Calculated properties

r2SCAN predicts that monoclinic AlNbO4 (space group C2/m) (+3% uniaxial strain along [010]) (remark: doubtful: two programs disagree under PBEsol) has a shortest distance from O to its first shell of neighbours of 1.792 Å. AM05 predicts that Mg₂HfZr₃In₆ (space group No. 107) (pressurized to 1.5 GPa) has a density of states within about 0.4 eV of the Fermi level of 0.568 states/eV per atom. PBEsol predicts that CuAl (space group No. 221) (+2.4% equibiaxial strain in (001), other strain components zero) (remark: without LO-TO splitting) has a highest zone-center phonon of 227 cm-1. r2SCAN gives MoN₂ (space group No. 187) (pressurized to 16 GPa) a lattice constant a of 2.858 Å, a lattice constant c of 3.851 Å, a density of 7.555 g/cm³, a mean distance to the nearest neighbour of 1.605 Å, a shortest distance from Mo to its first shell of neighbours of 2.062 Å and a longest distance from Mo to its first shell of neighbours of 2.062 Å. PBEsol gives Al₃GaS₂Se₄ (space group No. 8) a calculated band gap of 1.95 eV. r2SCAN predicts that V3Ru (space group Pm-3n) (on the lattice of V3Co) (remark: doubtful: the average over energy may be far from the value at the Fermi level itself, and can even change the other way) has a density of states within about 0.2 eV of the Fermi level of 0.718 states/eV per atom. PBEsol gives BeCd₃S₄ (space group No. 215) (biaxially strained by +0.5% in the (001) plane) a volume of 21.7 Å³/atom. r2SCAN predicts that ScZr4 (space group I4/m) has a lattice constant a of 7.208 Å, a lattice constant c of 4.505 Å, a density of 5.814 g/cm³ and a mean distance to the nearest neighbour of 3.202 Å. r2SCAN gives Ta2Mo3 (space group I4/mmm) a formation energy of -0.20 eV/atom. HSE06 predicts that MgLiCuSnSe₄ (space group No. 82) has a formation energy of -0.86 eV/atom. HSE06 gives NdRuAsO (space group No. 129) a magnetic moment of 0.75 μB/atom. r2SCAN predicts that C (space group No. 227) (biaxially strained by +1.2% in the (110) plane) has a volume of 5.8 Å³/atom. Experimentally, unstrained C (Fd-3m) has a volume of 5.67 Å³/atom (diffraction). HSE06 predicts that Heusler MnCo₂Sn (biaxially strained by -1.5% in the (001) plane) has a density of states within about 0.2 eV of the Fermi level of 0.596 states/eV per atom, a spin polarisation near the Fermi level of -62.04 % and a largest spin moment on one atom of 4.082 μB. As measured, unstrained MnCo2Sn (L2_1, Fm-3m) has an ordered moment of 3.6 μB (for Mn). HSE06 predicts that RuW₃CN₃ (space group No. 187) (lattice parameters set to NbW₃CN₃ values) has a calculated band gap of 0.00 eV. PET-OMat-S+D3(BJ) (machine-learned potential) gives MgZn₆Se₆Te (space group No. 160) a formation energy of -0.65 eV/atom. DD-r2SCANH predicts that Ag₂CdZrS₄ (space group No. 121) (biaxially strained by -1.5% in the (100) plane) has a calculated band gap of 2.67 eV.